{"formula": "monoclinic AgGaSSe", "sg": "C2", "case": "I212121-ordered", "xc": "HSE06", "calculated E_g [eV]": 1.64, "experimental value": "AgGaSSe (alloy, I-42d): band gap 2.33 eV (nanostructure, UV-vis absorption edge extrapolation)"}
{"formula": "monoclinic Mg2GeSnO6", "sg": "Cc", "case": "(100) plane strained biaxially by +1%", "xc": "AM05", "calculated E_g [eV]": 2.09}
{"formula": "hexagonal ordered CdS0.5Se0.5", "sg": "P-6m2", "xc": "mBJ", "calculated E_g [eV]": 1.42}
{"formula": "Al6N5P", "sg": "Cm", "xc": "HSE06@PBE", "calculated E_g [eV]": 1.49}